DFT results

1. NiPtSi [F-43m]: DFT (r2SCAN) ρ 11.25 g/cm3, average nearest-neighbor distance 2.382 Å, lattice parameter along the a axis 5.500 Å, avg. NN distance at the Ni site (4 neighbors) 2.382 Å
2. PtHfSi [F-43m]: PET-MAD-S 1.6+D3(BJ) (machine-learned potential) bulk elastic modulus 177 GPa
3. BiCaAsO6 [P312]: DFT-PBEsol formation energy per atom -1.64 eV per atom
4. RuLaGe3 [I4mm]: DFT-PBEsol formation energy per atom -0.67 eV per atom
5. KAg4NBr2 [R-3m]: PET-OMat-S (machine-learned potential) atomic volume 24.2 Å³/atom
6. SnInSb [F-43m]: SOGGA atomic volume 30.5 Å³/atom
7. NiCoNbSi2 [I-4m2]: PET-OMat-S (machine-learned potential) G_Hill 88.47 GPa, VRH Young's modulus 230.2 GPa, elastic stiffness constant C11 280.2 GPa, elastic stiffness constant C12 146.8 GPa, elastic stiffness constant C13 143.6 GPa, elastic stiffness constant C33 306.5 GPa
8. ZnSr2O2Br2 [C2/m], -0.5% biaxial strain in the (100) plane: MGGAC calculated minimum direct band gap 4.981 eV
9. ZnAlGaO4 [Imma]: DFT-PBEsol relative permittivity εr (electronic contribution, averaged over directions) 3.853, direction-averaged n(0) 1.963
10. Co3Si [Pm-3m]: DFT (LDA) (remark: without LO-TO splitting) highest phonon wavenumber at q = 0 (without LO–TO splitting) 358 cm⁻¹
11. Li2GaAlO4 [I-4]: DFT (LDA) CBM effective mass 0.45 m_0
12. Mg4Te7O [R3]: DFT (LDA) (remark: doubtful: the gap is so narrow that the bands may be inverted) CBM effective mass 0.48 m_0
13. RhAlW2 [Pmm2]: DFT-PBEsol DOS within ~0.2 eV of EF 0.544 states/eV per atom, Fermi-surface average of vF 4.006 10⁵ m/s, unscreened plasma energy averaged over polarisation directions 4.665 eV, directionally averaged resistivity–mean free path product 11.77 10⁻¹⁶ Ω m²
14. AlYN2 [P3m1], +3% uniaxial strain along [1-100], other dimensions held: DFT (r2SCAN) energy relative to the unstrained structure 7.404 meV atom⁻¹, σ_uniaxial (tensile > 0) 5.603 GPa
15. Sc4MgAg [P4/mmm]: DFT (r2SCAN) (remark: doubtful) 300 K lattice-scattering resistivity in the basal plane 87.26 μΩ-cm, c-axis ρe-ph at room temperature 207.9 μΩ-cm, electron-phonon coupling strength λ 1.081, conduction-electron mean free path at room temperature 1.383 nm
16. In2AgBa [R3m]: DFT-PBEsol elastic Debye temperature θD 176.7 K
17. HfZrIn [P4/nmm], -3.6% biaxial strain in the (110) plane: hybrid DFT (HSE06) calculated E_gap 0.00 eV
18. Cd4La3CaSi4 [C2/m]: DFT-PBEsol formation energy per atom -0.47 eV per atom
19. ZnCuMg [I4mm]: rSCAN DOS within ~0.2 eV of EF 0.234 states/eV per atom, Fermi-surface average of vF 11.87 10⁵ m/s
20. Li3H3N2 [Pm]: r²SCAN+D4 (remark: without LO-TO splitting) highest phonon wavenumber at q = 0 (without LO–TO splitting) 3456 cm⁻¹
21. La2Zr3Zn2 [R3m]: PET-MAD-S 1.6 (machine-learned potential) bulk elastic modulus 55 GPa
22. Ag3PS4 (silver thiophosphate) [Pmn21], -0.5% biaxial strain in the (100) plane: HISS calculated minimum direct band gap 2.863 eV; vs measured: unstrained Ag3PS4 (Pmn21): optical gap = 2.43 eV (at room temperature, by diffuse reflectance)
23. CuRbSe [P63/mmc]: DFT (r2SCAN) lowest optical-branch frequency at the BZ center (negative for an imaginary mode) 58.35 cm⁻¹
24. La2AgAu3Si4 [C222]: DFT-PBEsol bulk elastic modulus 119 GPa
25. Zn2Cd2CaTe5 [R3m]: PET-OMAD-S (machine-learned potential) formation energy per atom -0.54 eV per atom
26. CuAuSc2 [Fm-3m]: DFT (r2SCAN) DOS within ~0.2 eV of EF 0.616 states/eV per atom, Fermi-surface average of vF 4.833 10⁵ m/s, unscreened plasma energy averaged over polarisation directions 4.800 eV, directionally averaged resistivity–mean free path product 11.40 10⁻¹⁶ Ω m²
27. GaIn2Sc2N5 [R-3m]: PET-OMAD-S (machine-learned potential) elastic stiffness constant C44 77.73 GPa, isotropic Poisson ratio (VRH) 0.297, polycrystalline longitudinal sound velocity 6.802 km s⁻¹, polycrystalline shear wave velocity 3.656 km s⁻¹, elastic Debye temperature θD 540.7 K
28. SnZnCdSe4 [I-4], -1% biaxial strain in the (001) plane: DFT-PBEsol lowest optical-branch frequency at the BZ center (negative for an imaginary mode) 56.92 cm⁻¹
29. NiPtRu2 [Cmmm]: vdW-DF3-opt2 (remark: without LO-TO splitting) highest phonon wavenumber at q = 0 (without LO–TO splitting) 250 cm⁻¹
30. CuZn2 [P4/nmm], -1.2% biaxial strain in the (001) plane: DFT-PBEsol lowest optical-branch frequency at the BZ center (negative for an imaginary mode) 73.75 cm⁻¹
31. Zn2SSe [I-42d], -0.5% biaxial strain in the (110) plane: r²SCAN+D4 energy relative to the unstrained structure 0.443 meV atom⁻¹, mean biaxial stress (tension positive) -0.687 GPa
32. Ca6MgCd3Al2 [I4mm]: SOGGA atomic volume 26.4 Å³/atom